GFN1-xTB (tight binding) gives hexagonal BN (P6̄m2) (+1% uniaxial strain along [11-20]) (remark: without LO-TO splitting) a maximum zone-center phonon frequency (no LO-TO splitting) of 1242 1/cm. When unstrained BN (hexagonal, AA' stacking, P63/mmc) is measured, the highest zone-centre phonon is 1367 cm⁻¹ (infrared spectroscopy).